{"formula": "SnBiSbTe4", "sg": "R3m", "xc": "LDA", "remark": "doubtful: the gap is so narrow that the bands may be inverted", "harmonic mean of the directional hole effective masses [m0]": 0.069}
{"formula": "ordered BiSbTe2.5Se0.5", "sg": "Cm", "xc": "LDA", "remark": "doubtful", "harmonic mean of the directional hole effective masses [m0]": 0.288}
{"formula": "Al2SeS", "sg": "P63mc", "case": "sheet, 1 layer", "xc": "PBE+D3", "harmonic mean of the directional hole effective masses [m0]": 2.490}
{"formula": "rhombohedral tungsten disulphide", "xc": "r²SCAN+D3(BJ)", "harmonic mean of the directional hole effective masses [m0]": 0.641, "lab value": "WS2 (single layer, P63/mmc): hole mass 0.39 m_e (monolayer, film, 300 K, parabolic fit of ARPES bands)"}
{"formula": "ordered Al0.375In0.25Ga0.375N", "sg": "P-4", "xc": "PBE+D3(BJ)", "remark": "doubtful", "harmonic mean of the directional hole effective masses [m0]": 1.339}
{"formula": "ordered In0.5GaAl0.5O3", "sg": "R3", "xc": "PBE+D3", "remark": "doubtful", "harmonic mean of the directional hole effective masses [m0]": 1.499}
{"formula": "BN (boron nitride)", "sg": "P-6m2", "case": "free-standing 2D crystal, 1-layer", "xc": "WC", "harmonic mean of the directional hole effective masses [m0]": 0.638}
{"formula": "ordered Mg0.8Zn0.2O", "sg": "C2/m", "xc": "revPBE+U", "remark": "doubtful", "harmonic mean of the directional hole effective masses [m0]": 1.415}
{"formula": "WSSe", "sg": "P3m1", "case": "sheet, 1 layer", "xc": "r²SCAN+D3(BJ)", "remark": "doubtful", "harmonic mean of the directional hole effective masses [m0]": 0.438}
{"formula": "Ag4Al3InTe8", "sg": "C2", "xc": "RPBE", "harmonic mean of the directional hole effective masses [m0]": 0.240}
{"formula": "BiSb3Se6", "sg": "Cm", "xc": "r²SCAN+D3(BJ)", "remark": "doubtful: the gap is so narrow that the bands may be inverted", "harmonic mean of the directional hole effective masses [m0]": 0.241}
{"formula": "ScGa2AlO6", "sg": "R3", "xc": "r²SCAN+rVV10", "harmonic mean of the directional hole effective masses [m0]": 2.117}
{"formula": "ordered LiAl0.5Ga0.5O2", "sg": "Pc", "xc": "PBEsol", "remark": "doubtful", "harmonic mean of the directional hole effective masses [m0]": 1.261}
{"formula": "ScInAl2O6", "sg": "R3", "xc": "PBEsol", "remark": "doubtful", "harmonic mean of the directional hole effective masses [m0]": 1.609}
{"formula": "1T-SnSe2", "sg": "P-3m1", "case": "sheet, 1 layer", "xc": "PBE+D3", "harmonic mean of the directional hole effective masses [m0]": 0.363}
{"formula": "K2MgH2F2", "sg": "I4/mmm", "xc": "PBE+D3(BJ)", "remark": "doubtful", "harmonic mean of the directional hole effective masses [m0]": 2.634}
{"formula": "Nb2O5 (niobium(V) oxide)", "sg": "Pbam", "xc": "PBE", "remark": "doubtful", "harmonic mean of the directional hole effective masses [m0]": 4.870}
{"formula": "ordered LiTa0.5Nb0.5O3", "sg": "R-3", "xc": "PBEsol", "remark": "doubtful", "harmonic mean of the directional hole effective masses [m0]": 1.764}
{"formula": "ordered SnS1.25Se0.75", "sg": "R3m", "xc": "PBEsol", "remark": "doubtful", "harmonic mean of the directional hole effective masses [m0]": 0.660}
{"formula": "ordered Cs2Sn0.5Ge0.5I3.5Cl2.5", "sg": "P1", "xc": "r2SCAN", "remark": "doubtful", "harmonic mean of the directional hole effective masses [m0]": 0.922}
{"formula": "ordered Hf0.5Zr0.5Ge0.5Si0.5O4", "sg": "I-4", "xc": "PBEsol", "remark": "doubtful", "harmonic mean of the directional hole effective masses [m0]": 1.458}
{"formula": "GeHfSiO6", "sg": "P2", "xc": "PBEsol", "remark": "doubtful", "harmonic mean of the directional hole effective masses [m0]": 2.574}
{"formula": "W2Se3S", "sg": "Cm", "xc": "GLLB-SC", "harmonic mean of the directional hole effective masses [m0]": 0.792}
{"formula": "Sb2Se3 (antimony triselenide)", "sg": "Pnma", "case": "free-standing 2D crystal, 2-layer slab", "xc": "rSCAN", "harmonic mean of the directional hole effective masses [m0]": 0.718}